First-principles data

Task: estimate the revTPSS result for AsPV2O8 in Amm2.
Answer: magnetic moment 0.33 μB/atom

Task: estimate the PBE result for a (111) film of Ni3Pd (about 8 Å thick).
Answer: magnetic moment 0.59 μB/atom

Task: estimate the r²SCAN result for Co3Ga in P63/mmc.
Answer: magnetic moment 1.14 μB/atom

Task: estimate the PBEsol result for NbTa2VSe8 in P-1 (remark: not the ground state).
Answer: magnetic moment 0.18 μB/atom

Task: estimate the PBE result for a CoPdNi(100) slab in I4mm (thickness t = 3.9 Å).
Answer: magnetic moment 1.01 μB/atom

Task: estimate the LDA result for CsMn2P2 in I4/mmm.
Answer: magnetic moment 0.68 μB/atom

Task: estimate the PBEsol result for a TiAl3-type VPt3(100) slab (thickness t = 3.8 Å).
Answer: magnetic moment 0.22 μB/atom

Q: What does PBEsol give for B20 MnSi?
A: The magnetic moment is 0.46 μB/atom.
Experiment gives it a net moment of 0.2 μB/atom (at 5 K, from the saturated magnetisation, on a single crystal).